Computed values

MgScAu2Si2 (P-6m2) / PET-OMAD-S (machine-learned potential) / arithmetic mean of the Voigt and Reuss shear moduli 52.71 GPa / Hill Young's modulus EH 135.4 GPa / elastic tensor component C11 210.4 GPa / elastic tensor component C12 85.01 GPa / elastic tensor component C13 60.80 GPa / elastic tensor component C33 135.6 GPa
Cu3TaS3Te (R3m), shear strain of +3.38% between the [0001] and [1-100] directions / GW (G0W0@HSE06) / computed VBM–CBM gap 2.7 eV
chalcostibite CuSbS2 (Pnma), at 2 GPa / sX-LDA / computed minimum direct band gap 1.596 eV [measured: CuSbS2 (orthorhombic chalcostibite, Pnma) at ambient pressure: smallest direct gap 1.41 eV (powder, UV-VIS-NIR diffuse reflectance)]
Li2O (dilithium oxide) (Pnma) / r2SCAN / formation energy from the elements -2.0 eV per atom [measured: Li2O (Fm-3m): formation enthalpy -142.9 kcal/mol (298 K, reaction calorimetry with water)]
InTiF5 (Imm2) / r2SCAN / formation energy from the elements -3.1 eV per atom
PbHg2ZnS4 (R3m) / r2SCAN+rVV10 / formation energy from the elements -0.4 eV per atom
Rb2SrMgBi2 (P-4m2), on the lattice of Cs2SrMgBi2 / AM05 / lowest zone-centre optic mode frequency (negative when imaginary) 42.53 cm-1
La2AlSi (Pmc21) / MACE-MPA-0 (machine-learned potential) / lowest zone-centre optic mode frequency (negative when imaginary) 64.26 cm-1